calcium sulfate hemihydrate (Ca2(SO4)2·H2O) (C2): calculated and measured properties

Volume. Calculations give 11.68 Å³/atom with DFT (r2SCAN). In the lab it is 11.76 Å³/atom (diffraction) and 11.73 Å³/atom (diffraction).

Density. Calculations give 2.75 g/cm³ with DFT (r2SCAN). Measurements give 2.71 g/cm³ (bassanite, from X-ray cell).